Calculated properties

Q: What does LDA give for tetragonal MnCoPt₃Ni₃ in P4̄m2, No. 115 ((001) plane strained biaxially by -0.75%)?
A: The lattice constant a is 3.593 Å, the lattice constant c is 7.427 Å, the density is 15.15 g/cm³, the mean distance to the nearest neighbour is 2.535 Å, the shortest distance from Co to its first shell of neighbours is 2.541 Å and the longest distance from Co to its first shell of neighbours is 2.641 Å.

Task: estimate the r2SCAN result for B2 AuZn.
Answer: volume 15.7 Å³/atom
Measurements on it find a volume of 15.58 Å³/atom (diffraction).

Task: estimate the PBE result for Mg2STe in P3m1 (-1.2% biaxial strain in the (11-20) plane).
Answer: strain normal to the (11-20) plane 1.223 %

Q: What does GFN1-xTB (tight binding) give for trigonal Al₃PAs₂ in P3m1, No. 156 (constrained to the Ga₃PAs₂ lattice)?
A: The bulk modulus is 42 GPa.

Q: What does PET-MAD-S 1.6 (machine-learned potential) give for monoclinic ordered Hf₀.₅Zr₀.₅AsP in Pm, No. 6 (uniaxial [100] strain of -2.4%)?
A: The energy relative to the unstrained cell is 5.643 meV/atom and the uniaxial stress, positive in tension is -4.263 GPa.

Q: What does LDA give for monoclinic ordered Zr₀.₅Ti₀.₅SnSe₄ in P2/m, No. 10?
A: The volume is 23.5 Å³/atom.

Task: estimate the PBEsol result for orthorhombic Fe₂IrNi₃B₆ in Amm2, No. 38.
Answer: density of states within about 0.4 eV of the Fermi level 0.445 states/eV per atom, spin polarisation near the Fermi level -10.30 % and largest spin moment on one atom 1.194 μB

Q: What does r2SCAN+D3(BJ)-ATM give for trigonal Ga₂S₂Se in P3̄m1, No. 164?
A: The calculated band gap is 0.00 eV.

Q: What does SevenNet-l3i5 (machine-learned potential) give for AuAgZn2 in Fm-3m (+2.4% biaxial strain in the (001) plane)?
A: The volume is 16.2 Å³/atom.
In the lab, unstrained AuAgZn2 (Fm-3m) shows a volume of 15.60 Å³/atom (diffraction).

Task: estimate the PBE result for B20 MnSi in P2₁3, No. 198.
Answer: density 5.980 g/cm³, mean distance to the nearest neighbour 2.279 Å, lattice constant a 4.518 Å and mean distance from the Mn site to its 13 nearest neighbours 2.585 Å
Experimentally, MnSi (P213) has a density of 5.9 g/cm³ (288 K) and a = 4.556 Å (B20 cubic, 300 K).

Task: estimate the r2SCAN+rVV10 result for orthorhombic PAsO₄ in Pnma, No. 62 ((001) plane strained biaxially by -1.6%).
Answer: energy relative to the unstrained cell 2.444 meV/atom and mean in-plane stress, positive in tension -2.004 GPa

Q: What does r2SCAN give for GeBi2Se2Te2 in Imm2 (at 2 GPa)?
A: The volume is 30.2 Å³/atom.